First-principles data

When Sn3Se2Te4 (space group P-3m1) (on the lattice of Zr3Se2Te4) is calculated with r2SCAN+D3(BJ) (remark: without LO-TO splitting), the top zone-centre optical mode is 240 1/cm.
We ran LDA on Mg2ScSn (space group P4/mmm) (remark: without LO-TO splitting) and found that its top zone-centre optical mode is 282 1/cm.
We ran CHGNet 0.3.0 (machine-learned potential) on beta-magnesium silver antimonide (+2.25% biaxial strain in the (100) plane) (remark: without LO-TO splitting) and found that its top zone-centre optical mode is 110 1/cm.
When Sc3Bi2S (space group Immm) is calculated with HSE06 (remark: without LO-TO splitting), the top zone-centre optical mode is 285 1/cm.
When rutile tin dioxide (+3% biaxial strain in the (100) plane, other dimensions held) is calculated with r2SCAN (remark: without LO-TO splitting), the top zone-centre optical mode is 694 1/cm. As measured, unstrained SnO2 (rutile, P42/mnm) has a highest zone-centre phonon of 779.5 cm⁻¹ (powder, 80 K, Raman spectroscopy).
We ran PBEsol on HfSi5C6 (space group R3) (+3% biaxial strain in the (0001) plane) (remark: without LO-TO splitting) and found that its top zone-centre optical mode is 824 1/cm.
We ran SevenNet-0 (machine-learned potential) on MgY3C (space group Pm-3m) (+3% uniaxial strain along [110]) (remark: without LO-TO splitting) and found that its top zone-centre optical mode is 343 1/cm.
We ran HSE06 on A15 V3Pb (remark: without LO-TO splitting) and found that its top zone-centre optical mode is 257 1/cm.
We ran PBEsol on L10 NiPt (space group P4/mmm) (remark: without LO-TO splitting) and found that its top zone-centre optical mode is 248 1/cm.
When CsCuSe (space group Cmcm) is calculated with r2SCAN (remark: without LO-TO splitting), the top zone-centre optical mode is 332 1/cm.
We ran LDA on ZnMoO4 (space group P2/c) (+3% uniaxial strain along [001]) (remark: without LO-TO splitting) and found that its top zone-centre optical mode is 880 1/cm. Measurements on unstrained ZnMoO4 (P2/c) find a highest zone-centre phonon of 878 cm⁻¹ (powder, FT-Raman).
We ran HSE06 on Hf4N (space group Cmmm) (remark: without LO-TO splitting) and found that its top zone-centre optical mode is 543 1/cm.